Computed values

MS-PBEl run on InCdWF6 (No. 149) (remark: doubtful: it relaxed to a cell whose proportions differ from the given one's by over 8%) finished: volume = 24.2 Å³/atom
r2SCAN+D3(BJ) run on Th3Se3H3IBr2 (No. 8) finished: computed smallest direct gap = 3.149 eV
RPA@r2SCAN run on AlNiGe (No. 216) finished: formation energy = -0.39 eV/atom
DFT-HSE06 run on TiHfMg2N4 (No. 10), +0.5% [001] uniaxial strain finished: computed smallest direct gap = 1.639 eV, energy relative to the unstrained cell = 0.325 meV/atom, uniaxial stress, positive in tension = 2.282 GPa
r2SCAN+D3(BJ)-ATM run on Na2Ge2O5 (C2/m) finished: computed smallest direct gap = 2.842 eV
DFT-HSE06 run on CuLiH (No. 123) finished: density of states within about 0.2 eV of the Fermi level = 0.193 states/eV per atom, mean Fermi velocity = 9.781 10⁵ m/s
DFT-HSE06 run on PbSe (No. 216) finished: computed band gap = 1.07 eV [lab value: PbSe (Fm-3m): band gap 0.28 eV (direct)]
DFT-PBEsol run on Fr4Br3I (No. 65) finished: lowest optical phonon at the zone centre (negative if imaginary) = 17.79 cm⁻¹, mean electronic relative permittivity = 2.819, long-wavelength refractive index (mean over directions) = 1.679
r2SCAN+D3(BJ)-ATM run on Y2CaS3O (No. 8) finished: hole mass (harmonic mean over directions) = 1.043 m_e
DFT-HSE06 run on Ag3PS4 (No. 31), (100) plane strained biaxially by +1% finished: computed band gap = 2.21 eV [lab value: unstrained Ag3PS4 (Pmn21): optical gap 2.43 eV (at room temperature, by diffuse reflectance)]
optB88-vdW run on NbAlO4 (No. 216) finished: lowest optical phonon at the zone centre (negative if imaginary) = -43.46 cm⁻¹
DFT-r2SCAN run on Ag3K2RbSb2 (No. 166) (remark: doubtful) finished: hole mass (harmonic mean over directions) = 0.629 m_e
OFR2 run on SnZr2Mg (No. 123) finished: volume = 21.3 Å³/atom
r2SCAN+SOC run on AgAuZrMg (No. 216) finished: formation energy = -0.43 eV/atom
DFT-HSE06 run on Sn2Zn2Sb3P (No. 5) finished: computed band gap = 0.58 eV
DFT-PBEsol run on BeO (No. 87), (001) plane strained biaxially by +4.5% finished: volume = 8.6 Å³/atom [lab value: unstrained BeO (P63mc): volume 6.90 Å³/atom (diffraction)]
DFT-PBEsol run on AgPtTi (No. 107) finished: volume = 15.8 Å³/atom
DFT-r2SCAN run on tetragonal zircon VBiO4 (No. 141), (001) plane strained biaxially by -0.8% finished: volume = 14.2 Å³/atom [lab value: unstrained VBiO4 (I41/amd): volume 14.63 Å³/atom (diffraction)]
PET-OMAD-S (machine-learned potential) run on Ga2Au3Sr (No. 191) finished: elastic constant C44 = 27.69 GPa, Poisson's ratio (Hill average) = 0.354, longitudinal speed of sound in a polycrystal = 3.260 km/s, transverse speed of sound in a polycrystal = 1.552 km/s, elastic Debye temperature = 191.5 K
DFT-PBEsol run on PtRuZrSc (No. 216) (remark: without LO-TO splitting) finished: highest zone-center phonon = 246 cm-1
RS-DDH run on AlPS4 (No. 82) finished: computed smallest direct gap = 4.081 eV
DFT-PBEsol run on CuZnGa (P-62m) finished: volume = 13.8 Å³/atom
DFT-r2SCAN run on BiAgNa2 (No. 63) finished: volume = 27.4 Å³/atom
GLLB-SC run on MgBaPH (No. 156) finished: computed band gap = 3.80 eV
PBEsol+D3 run on AlInPAs (No. 160), (0001) plane strained biaxially by +1% finished: computed band gap = 1.06 eV
MACE-MPA-0 (machine-learned potential) run on Ga2PSb (No. 160), (0001) plane strained biaxially by +1.2% (remark: without LO-TO splitting) finished: highest zone-center phonon = 349 cm-1
DFT-HSE06 run on Zn2Ag2Cd4SrBa (No. 38) finished: longitudinal speed of sound in a polycrystal = 2.993 km/s, transverse speed of sound in a polycrystal = 1.458 km/s, elastic Debye temperature = 165.3 K
DFT-r2SCAN run on HgCdS2 (No. 160), with the lattice vectors of CdHgSe2 finished: mean distance to the nearest neighbour = 2.662 Å, mean distance from the S site to its 4 nearest neighbours = 2.667 Å
LC-ωPBE run on SnCd2GeBr8 (No. 2) (remark: doubtful: it includes the strain energy of another functional's geometry) finished: energy of mixing from CdGeBr4 and CdSnBr4 in the C2/m structure = 3.713 meV/atom
DFT-r2SCAN run on Au2RhSc (No. 123) (remark: without LO-TO splitting) finished: highest zone-center phonon = 223 cm-1
DFT-HSE06 run on calcite CaCO3 (No. 167) finished: computed band gap = 7.11 eV
HISS run on MgZnSSe (R3m), at 1 GPa finished: computed band gap = 3.24 eV